{"formula": "monoclinic Rb2Zn3(SeO3)4", "sg": "P21/c", "lab value": "volume = 17.32 Å³/atom (293 K, diffraction)", "xc": "r²SCANh", "cell volume per atom [Å³/atom]": 17.6}
{"formula": "delta-dinickel silicide", "lab value": "bulk modulus = 147 GPa (Pbnm, third-order Birch-Murnaghan fit to 75 GPa, X-ray diffraction)", "xc": "BEEF-vdW", "compression modulus [GPa]": 185}
{"formula": "BaLa2In2Se7", "sg": "Pbam", "xc": "HSEsol", "cell volume per atom [Å³/atom]": 26.9}
{"formula": "tetragonal YAu2", "sg": "I4/mmm", "lab value": "formation enthalpy = -253.8 kJ/mol (high-temperature direct synthesis calorimetry)", "xc": "rVV10", "formation energy from the elements [eV per atom]": -0.89}
{"formula": "CsCl-type ScRu", "lab value": "a = 3.203 Å (diffraction)", "xc": "PBE+D3", "length of lattice vector a [Å]": 3.170}
{"formula": "orthorhombic Fe4O5", "sg": "Cmcm", "xc": "HSEsol", "calculated band gap Eg [eV]": 0.00}
{"formula": "A15 V3Ir", "sg": "Pm-3n", "lab value": "volume = 13.70 Å³/atom (diffraction)", "xc": "PBE+D3", "cell volume per atom [Å³/atom]": 13.2}
{"formula": "hexagonal perovskite Ba5Ta4O15", "lab value": "volume = 14.23 Å³/atom (diffraction)", "xc": "DFT-r2SCAN", "cell volume per atom [Å³/atom]": 14.4}